DFT results

| Compound | Symmetry | Theory | Remark | Heat of formation [eV per atom] | experiment |
|---|---|---|---|---|---|
| Cu6Al | R-3m | r²SCAN+D3(BJ)-ATM | doubtful: it includes the strain energy of another functional's geometry | 0.0 | - |
| monoclinic OsSbS | P2_1/c, #14 | PET-MAD-S 1.6 (machine-learned potential) | - | -0.4 | - |
| orthorhombic K2Cs2TeSe | Imma, #74 | PET-OMat-S (machine-learned potential) | - | -1.1 | - |
| hexagonal GaZr2 | P6_3/mmc, #194 | r²SCAN-L | doubtful: it includes the strain energy of another functional's geometry | -0.5 | GaZr2 (I4/mcm): formation enthalpy = -160 kJ/mol (give or take 0.022, by direct synthesis calorimetry) |